Computed values

In experiments on RbF (Fm-3m), the highest zone-centre phonon is 156 cm⁻¹ (far-infrared reflection).
Task: estimate the r2SCAN+rVV10 result for rock-salt RbF [Fm-3m] (remark: without LO-TO splitting).
Answer: highest zone-center phonon 168 cm-1

In the lab, CuGaO2 (R-3m) shows a highest zone-centre phonon of 729 cm⁻¹ (rhombohedral delafossite, Raman spectroscopy).
Task: estimate the r2SCAN+D4 result for delafossite CuGaO2 [R-3m] (remark: without LO-TO splitting).
Answer: highest zone-center phonon 734 cm-1